DFT results

In₂PAs (001) surface (P2₁3), 3.7 Å thick layer | PBE | CBM depth below vacuum 3.63 eV
L12 Fe₃Pt (111) surface, 6.4 Å thick layer | PBEsol | surface energy σ 2.25 J/m2
NbW₂SnS₈ (P6̄m2), neutral point defect Sn_S (site 1 of 4), supercell of 36 atoms | GFN1-xTB (tight binding) (remark: doubtful: it relaxed to a cell whose proportions differ from the given one's by over 8%) | density of states N(E) averaged over approximately E_F ± 0.4 eV 0.381 states/eV per atom
Ag5PS4I2 (Amm2) | HSE06@PBE | theoretical energy band gap 2.15 eV
Nb₂S₅ (Pmmn) | PBE | theoretical energy band gap 0.00 eV
ZnSe, (110) film, about 12 Å thick, with Te for the outermost Se | WC | CBM depth below vacuum 3.77 eV
half-Heusler ZrNiSn (F-43m) | r2SCAN | cell volume per atom 19.0 Å^3/atom; vs observed: volume 18.91 Å³/atom (diffraction)
Hf3S4Se2 (C2/m), sheet, 1 layer | rev-vdW-DF2 (remark: doubtful: it includes the strain energy of another functional's geometry) | formation energy from the elements -1.58 eV per atom
CsBrF (110) surface (I4/mmm), 12.1 Å thick layer | HSE06@PBE | CBM depth below vacuum 2.70 eV
ZrNb₂CN₂ (010) surface (Immm), 4.5 Å thick layer | PBEsol | vacuum work function 2.98 eV
WTiSiGe (Pmm2), point defect Ta_W, 1 out of 8 | PBEsol | density of states N(E) averaged over approximately E_F ± 0.4 eV 0.478 states/eV per atom
ZrTi₃S₈ (Cmmm) | GFN1-xTB (tight binding) (remark: doubtful: it relaxed to a cell whose proportions differ from the given one's by over 8%) | theoretical energy band gap 0.21 eV
Ta₂WMo₂ (Fmmm) | PBEsol | density of states N(E) averaged over approximately E_F ± 0.2 eV 0.543 states/eV per atom
MnCoNi₆ (P4/mmm), neutral point defect Vac_Ni (next to 4 Mn and 8 Ni), supercell of 32 atoms | PBEsol | density of states N(E) averaged over approximately E_F ± 0.4 eV 1.206 states/eV per atom | spin polarization near E_F -43.84 % | net μ_spin per cell 35.01 Bohr magnetons | maximum spin magnetic moment on a single atom 3.352 Bohr magnetons
NbRu₂Al (110) surface (P4/mmm), 8.8 Å thick layer | PBE | surface energy σ 2.21 J/m2
BaSrCa2F8 (P2/m) | HSE06 | theoretical energy band gap 8.69 eV